Calculated properties

With WC, we obtain for B4 MgO (at 6 GPa) a calculated E$_g$ of 3.5 eV. In the lab, MgO (rock salt, Fm-3m) at ambient pressure shows a band gap of 7.7 eV. With DFT (PBE), we obtain for defect chalcopyrite CdGa$_2$S$_4$ a calculated E$_g$ of 2.1 eV. In experiments on it, the band gap is 3.44 eV. Calculations on cubic ZnIn2S4 (space group Fd-3m) with HSE06 hybrid DFT yield a calculated E$_g$ of 2.5 eV. Experiment gives it a band gap of 2.4 eV (spinel, 80 K, photoluminescence and resonant Raman). With DFT (PBE), we obtain for Hg2Zn2STe3 (space group Pm) a calculated E$_g$ of 0.0 eV. With GW (G0W0 from PBE), we obtain for GaIn$_3$O$_6$ (space group R3) a calculated E$_g$ of 2.6 eV. With HSE06@PBE, we obtain for cation-ordered wurtzite Zn$_3$WN$_4$ a calculated E$_g$ of 3.9 eV. Measurements on Zn3WN4 (Pmn21) find a band gap of 4.0 eV (powder, diffuse reflectance). Calculations on YSc$_2$GaN$_4$ (space group P2/m) with GW (G0W0 from PBE) yield a calculated E$_g$ of 1.2 eV. Calculations on Sc2InAlN4 (space group P2/m) with GW (G0W0 from PBE) yield a calculated E$_g$ of 2.5 eV. Calculations on rock-salt TiN (space group Fm$\bar{3}$m) (under uniaxial strain of -1% in the [001] direction) with PW91 yield a calculated E$_g$ of 0.0 eV. When unstrained TiN (rock-salt (B1), Fm-3m) is measured, the band gap is 0 eV (a metal, no gap). Calculations on CdPbS$_2$ (space group R3m) with HSE06@PBE yield a calculated E$_g$ of 2.0 eV. With optB88-vdW, we obtain for NiAs-type BaO (space group P6$_3$/mmc) a calculated E$_g$ of 2.4 eV. Experimentally, BaO (Fm-3m) has a band gap of 4.2 eV (single crystal). Calculations on BaLi$_2$SnSe$_4$ (space group I$\bar{4}$2m) with HSE06@PBE yield a calculated E$_g$ of 2.5 eV. Experiment gives it a band gap of 2.18 eV (tetragonal). Calculations on K$_3$InCl$_6$ (space group Fm$\bar{3}$m) (at 4.5 GPa) with HSE06@PBE yield a calculated E$_g$ of 5.7 eV. With AM05, we obtain for Zn$_2$HfSnO$_6$ (space group R3) (shear strain of +4.5% between the [0001] and [11$\bar{2}$0] directions) a calculated E$_g$ of 2.5 eV. With HSE06@PBE, we obtain for MgHgSeTe (space group R3m) (under uniaxial strain of -1.5% in the [1$\bar{1}$00] direction) a calculated E$_g$ of 1.0 eV. With DFT (PBEsol), we obtain for ZrPt$_3$Si$_3$Ge (space group Pm) (at 8 GPa) a calculated E$_g$ of 0.0 eV.